Calculated properties

* B2 PdCu (Pm-3m), +2.4% biaxial strain in the (001) plane, other dimensions held: DFT (PBEsol) computed VBM–CBM gap 0.00 eV [observed: unstrained PdCu (Pm-3m): band gap = 0 eV (metallic, no gap)]
* rock-salt CsF, at 1 GPa: DFT (PBEsol) electron effective mass 0.39 m₀
* SrGaSnH (P3m1): DFT (PBEsol) cell parameter a 4.422 Å, cell length c 5.020 Å, theoretical density 5.412 g/cm^3, mean nearest-neighbour (NN) spacing 2.173 Å [observed: a = 4.483, c = 5.191 Å (diffraction)]
* NiRuSi2 (P4/mmm, No. 123): r2SCAN meta-GGA ΔEf -0.43 eV per atom
* AlAgPtRu (F-43m, No. 216): r2SCAN meta-GGA density of states N(E) averaged over approximately EF ± 0.2 eV 0.850 states/eV per atom, average band velocity magnitude at EF 3.792 10⁵ m/s, Voigt–Reuss–Hill shear modulus 58.31 GPa, Hill-averaged Young's modulus 159.4 GPa, single-crystal elastic constant C11 241.7 GPa, single-crystal elastic constant C12 179.0 GPa
* delafossite CuGaO2 (R-3m), +3.6% uniaxial strain along [0001]: DFT-LDA total energy per atom referenced to zero strain 19.16 meV per atom, uniaxial stress (+ tensile, − compressive) 15.98 GPa
* half-Heusler HfPtGe (F-43m), +2.4% uniaxial strain along [001]: HSE06@PBE computed VBM–CBM gap 1.28 eV
* ordered Mg0.5Zn0.5S0.5Se0.5 (Pmm2, No. 25), +0.8% biaxial strain in the (010) plane: DFT (PBEsol) electron effective mass 0.17 m₀
* 2H-SnS2 (P-3m1, No. 164), -1.5% biaxial strain in the (0001) plane: PBE+D3(BJ) average volume per atom 22.1 Å3/atom
* fcc La, +2% biaxial strain in the (001) plane: DFT (PBEsol) (remark: doubtful) total energy per atom referenced to zero strain 5.254 meV per atom
* TaMoCN (P4/mmm, No. 123): DFT (PBEsol) ΔEf -0.49 eV per atom
* C15 Pd2Ca (Fd-3m, No. 227): DFT (PBEsol) average volume per atom 18.3 Å3/atom